r2SCAN+rVV10 run on CdI2-type magnesium iodide finished: calculated electronic band gap of an unsupported layer = 4.27 eV
r²SCAN run on ScCoSn (Imm2) finished: formation energy from the elements = -0.38 eV/atom
r²SCAN run on Ta2O4TeI (Cm) finished: mass per unit volume = 6.87 g/cm3, E_compound − E_competing phases = 105 meV per atom, cohesive energy Ec = 6.01 eV/atom, density of states at the Fermi energy = 0.21 per eV per atom
r²SCAN run on Ra2AuAs (Fm-3m) finished: net magnetic moment μ = 0.00 μB per atom
HSE06 run on Na4Ge2Te5 (P-1) finished: calculated minimum direct energy gap = 1.77 eV, calculated Eg (with SOC) = 1.63 eV
r2SCAN+rVV10 run on Sr2SnTe3 (Imm2) finished: formation energy from the elements = -1.43 eV/atom
PBE run on Mn3Ni4Cu2Al3 (Immm) finished: PBE magnetic polarization μ_0M = 0.92 T
r²SCAN run on SrMgC4 (P4_2/nnm) finished: volume = 21.2 Å³/atom
r2SCAN+rVV10 run on CaCO3 (P-1) finished: mass per unit volume = 2.83 g/cm3, E_compound − E_competing phases = 13 meV per atom, cohesive energy Ec = 6.16 eV/atom [observed: CaCO3 (R-3c): cohesive energy 2849.3 kJ/mol, or 5.9062 eV per atom (298.15 K, enthalpy of atomisation at 298 K); CaCO3 (calcite (Iceland spar), R-3c): density 2.7 g/cm³ (290 K)]
r²SCAN run on Lu2IrIn (Fm-3m) finished: formation energy from the elements = -0.68 eV/atom
r2SCAN+rVV10 run on TiPO3F3 (P2_1/m), ISPIN = 1 finished: formation energy from the elements = -3.06 eV/atom
r2SCAN+rVV10 run on MnNi2P2 (P-4m2) finished: net magnetic moment μ = 0.48 μB per atom
r2SCAN+U run on BiNiReO6 (P-1) finished: maximum local magnetic moment = 1.69 μB, saturation magnetic polarisation Js = 0.00 T, energy change from FM to the most stable non-FM ordering = -5 meV per magnetic atom
r²SCAN run on NaCuTe (P-43m) finished: volume = 32.8 Å³/atom [observed: NaCuTe (P4/nmm): volume 22.73 Å³/atom (diffraction)]
r²SCAN run on Hf4Fe2In3Sn2 (P2/m) finished: net magnetic moment μ = 0.00 μB per atom
r²SCAN run on NaSmB4O8 (P2_12_12) finished: mass per unit volume = 3.66 g/cm3, E_compound − E_competing phases = 40 meV per atom
r²SCAN run on CoFeO(AsO4) (C2/c) finished: mass per unit volume = 4.76 g/cm3, E_compound − E_competing phases = 28 meV per atom, cohesive energy Ec = 4.72 eV/atom
r²SCAN run on VCoGe (Pnma), ISPIN = 1 finished: calculated bandgap energy = 0.00 eV
HSE06 run on CsCd4Sb3 (Cmcm) finished: calculated minimum direct energy gap = 0.11 eV
PBEsol+DMFT at 600 K run on TiVO4 (Cmmm), double counting: following, kelvin: 600 finished: magnetic-ion contribution to the states at the poorer edge of the DMFT gap (0 if there is no gap or a wide band sets it) = 76 %
r2SCAN+rVV10 run on kieserite-type ZnSeO4·H2O finished: mass per unit volume = 3.99 g/cm3, E_compound − E_competing phases = -16 meV per atom, cohesive energy Ec = 3.69 eV/atom
PBE run on KLaO2 (R-3m) finished: volume = 19.0 Å³/atom [observed: volume 18.49 Å³/atom (diffraction)]
r2SCAN+rVV10 run on CoAlO4H2 (R-3m) finished: formation energy from the elements = -1.90 eV/atom
r²SCAN run on NpTe2 (Immm) finished: volume = 33.0 Å³/atom